Calculated properties

| Formula | Space group | Case | Functional | Result | experiment |
|---|---|---|---|---|---|
| monoclinic Pb$_6$OTe$_5$ | C2/m | (001) in-plane biaxial strain of +1.2% | GGA-PBE | E(ε) − E(0) 1.118 meV/atom; mean in-plane stress σ$_∥$ (positive = tensile) 0.446 GPa | - |
| wurtzite ZnS | P63mc | - | Stillinger-Weber (force field) | V/N 19.7 A^3/atom | volume 19.81 Å³/atom (diffraction) |
| cubic magnesium zinc selenide Mg$_3$ZnSe$_4$ | Pm$\bar{3}$m | - | GGA-PBEsol | bulk elastic modulus 69 GPa | - |
| Ga2Te3 | - | sheet, on the lattice of In2Te3 | r2SCAN meta-GGA | DOS near E$_F$ (about ±0.2 eV) 0.620 states/eV per atom | - |
| tin platinum selenide SnPtSe$_4$ | - | two-dimensional structure, biaxial in-plane strain ε = -2% | DFT-LDA | CBM depth below vacuum 4.86 eV | - |
| tetragonal MgSnSeTe | P4/mmm | under uniaxial strain of -1.5% in the [110] direction | GGA-PBE | E(ε) − E(0) 2.237 meV/atom; stress along the uniaxial loading direction (positive for tension) -1.675 GPa | - |
| tetragonal zirconium hafnium oxide Zr$_3$HfO$_8$ | P4/mmm | under 1.5 GPa pressure | DFT-LDA | theoretical smallest valence-to-conduction band gap at the same k-point 3.413 eV | - |
| Ge2SbScTe5 | P3m1 | - | HSE06 hybrid DFT | theoretical band-gap energy 0.62 eV | - |
| orthorhombic AlB$_3$N$_4$ | Imm2 | under 1 GPa pressure | MACE-MPA-0+D3(BJ) (machine-learned potential) | V/N 9.7 A^3/atom | - |
| monoclinic indium gallium nitride InGa$_3$N$_4$ | Pm | - | GGA-PBEsol | a-axis length 5.321 angstrom; b 3.260 angstrom; cell length c 5.685 angstrom; volumetric mass density 6.399 g cm⁻³; average distance from each atom to its closest neighbor 1.962 angstrom; interaxial angle β in the conventional cell 90.12 ° | - |
| tetragonal gallium aluminum nitride GaAl$_2$N$_3$ | I$\bar{4}$m2 | - | HSE06@PBE | theoretical smallest valence-to-conduction band gap at the same k-point 4.575 eV | GaAl2N3 (alloy, P63mc): band gap 4.87 eV (film, optical transmittance and reflectance) |
| monoclinic SnGeSiN$_4$ | Pm | - | PET-OMAD-S (machine-learned potential) | V/N 13.0 A^3/atom | - |